First-principles data

r²SCAN predicts that CdSbO2Cl(110) (space group P2_1/m) (film thickness 13.2 Å) has a surface energy of 0.4 J/m².
MACE-MPA-0 (machine-learned potential) gives the La-Ir-Al compound LaIrAl2 (space group Cmcm) a shear modulus (Hill average) of 37.93 GPa, a Young's modulus (Hill average) of 97.64 GPa, a Poisson's ratio (Hill average) of 0.287, a longitudinal speed of sound in a polycrystal of 4.066 km/s, a transverse speed of sound in a polycrystal of 2.222 km/s and an elastic Debye temperature of 268.2 K.
r²SCAN+SOC gives a (10-10) slab of Sr-La compound SrLa2 (space group P-3m1) (film thickness 13.1 Å) (remark: doubtful: it includes the strain energy of another functional's geometry) a surface energy of 0.6 J/m².
r²SCAN+SOC gives Au12CuIn3 (space group P4/mmm) a density of states within about 0.4 eV of the Fermi level of 0.317 states/eV per atom.
PBEsol gives the (11-20) surface of KYO2 (space group P63/mmc) (3.4 Å film) a surface energy of 0.9 J/m².
PET-OMat-S (machine-learned potential) predicts that InGaB4As6 (space group Cm) has a shear modulus (Hill average) of 60.54 GPa, a Young's modulus (Hill average) of 148.9 GPa, a highest zone-centre vibration of the computed cell of 603.8 cm⁻¹, an energy of mixing from GaB2As3 and InB2As3 in the Imm2 structure of 10.35 meV/atom, a Poisson's ratio (Hill average) of 0.230 and a Vickers hardness (empirical estimate) of 9.141 GPa.
HSE06 predicts that Ti4Rh4AsP3 (space group P-43m) has a volume of 16 Å³ per atom.
r²SCAN+rVV10 predicts that the bismuth telluride Bi8Te3 (space group C2/m) has a lattice constant a of 7.781 Å, a lattice constant b of 4.470 Å and a lattice constant c of 22.24 Å.
r²SCAN predicts that a (10-10) slab of Sr-In compound SrIn5 (space group P6/mmm) (film thickness 4.5 Å) has a surface energy of 0.6 J/m².
LDA gives a (11-20) slab of W-Co compound WCo (space group R-3m) (film thickness 8.0 Å) (remark: doubtful: it includes the strain energy of another functional's geometry) a surface energy of 2.8 J/m².
HSE06 gives the Na_Li defect in lithium fluorosulfate (LiSO3F) (space group C2/m) (1/8 substitution) a theoretical widest gap near the Fermi level of 8.056 eV and a theoretical gap between filled and empty levels of 8.056 eV.
PBEsol gives In2Au2Sn (space group P21/m) a lowest optical phonon at the zone centre (negative if imaginary) of 25.37 cm⁻¹.
r²SCAN predicts that the neutral C_i defect in Y-Cu-Ga compound YCu4Ga8 (space group C2/m) (26-atom host supercell, chemical potentials taken from the elemental phases) has a defect formation energy of 2.2 eV.
r²SCAN gives a (110) slab of Sc-Hf-Cu compound ScHfCu (space group I4mm) (film thickness 8.9 Å) a work function of 3.4 eV.
r²SCAN+D3(BJ) gives the P_O defect (4-fold site) in barium niobium oxide BaNb4O6 (space group Cmmm) (1/18 substitution) (remark: doubtful: it includes the strain energy of another functional's geometry) a substitution energy of 6.6 eV.
HSE06 predicts that the neutral Vac_Mg defect (site 4 of 4) in Sr-Mg-In compound Sr2Mg5In3 (space group P-4m2) (30-atom simulation cell) has a density of states within about 0.4 eV of the Fermi level of 0.422 states/eV per atom.
r²SCAN+D3(BJ)-ATM predicts that the sodium tantalum vanadium telluride Na9Ta2VTe12 (space group P3m1) has a theoretical band gap of 0.6 eV.
r²SCAN-L gives Mg2Ta2Ir3 (space group R-3m) a density of states within about 0.4 eV of the Fermi level of 0.377 states/eV per atom.
r²SCAN+rVV10 gives a 2D sheet of magnesium cobalt bromide Mg2CoBr6 (space group P-31m) (2L) a mean distance to the nearest neighbour of 2.613 Å, a height between the outermost atoms of 9.205 Å and a mean spacing of the layers of 6.252 Å.
PET-MAD-S 1.6 (machine-learned potential) predicts that the Sc_In defect in rock-salt indium monoarsenide (space group Fm-3m) (1/16 substitution) has a substitution energy of -2.3 eV.
HSE06 predicts that a (001) slab of bismuth gallium oxide Bi3GaO6 (space group P2_1/c) (film thickness 8.1 Å) has a theoretical smallest direct gap of 3.609 eV.
LDA predicts that the zinc ruthenium silicide ZnRu7Si8 (space group Fd-3m) (dopants far apart) has a density of states within about 0.4 eV of the Fermi level of 0.259 states/eV per atom.
HSE06 predicts that the P_N defect in NaBa4B3N6 (space group Im-3m) (1/12 substitution) has a theoretical widest gap near the Fermi level of 3.102 eV and a theoretical gap between filled and empty levels of 3.102 eV.
GFN1-xTB (tight binding) predicts that the S_C defect (site 1 of 4) in disilicon carbide (Si2C) (space group Cm) (1/12 substitution) has a density of states within about 0.4 eV of the Fermi level of 0.189 states/eV per atom.
r²SCAN gives NaLiCa2Tl2Sn2 (space group P-4m2) an energy of mixing from NaCaTlSn and LiCaTlSn in the F-43m structure of 0.422 meV/atom.
Experiment gives GeS (Pnma) a band gap of 1.6 eV (nanostructure, 60 layers, absorption edge). HSE06 predicts that a 2D sheet of germanium(II) sulfide (GeS) (space group P6_3mc) (2L) has a theoretical band gap of 1.8 eV.
HSE06 gives a (001) slab of Ni-Al compound Ni4Al (space group I4/m) (film thickness 5.3 Å) a theoretical band gap of 0.0 eV.
LDA predicts that a (10-11) slab of Mg-Zr compound MgZr2 (~14 Å thick, outermost Mg replaced by Ca) has a density of states within about 0.2 eV of the Fermi level of 1.112 states/eV per atom.
HSE06 gives Fe substituting for Pt in A15 V3Pt (space group Pm-3n) (1 in 8) (remark: doubtful: it includes the strain energy of another functional's geometry) a substitution energy of 2.4 eV.
r²SCAN+SOC gives the Al_Sn defect (site 2 of 3) in tin germanide Sn3Ge2 (space group F222) (1/18 substitution) a density of states within about 0.4 eV of the Fermi level of 0.118 states/eV per atom.
LDA predicts that a neutral Pt-on-Ni antisite (site 5 of 5) in Fe3PtNi8 (space group P2/m) (24-atom cell, from the pure elements) (remark: doubtful: it includes the strain energy of another functional's geometry) has a defect formation energy of -0.2 eV.
In the lab, MgSe (zincblende, F-43m) shows a band gap of 4.0 eV. HSEsol gives rock-salt MgSe (space group Fm-3m) a theoretical widest gap near the Fermi level of 2.606 eV and a theoretical gap between filled and empty levels of 2.606 eV.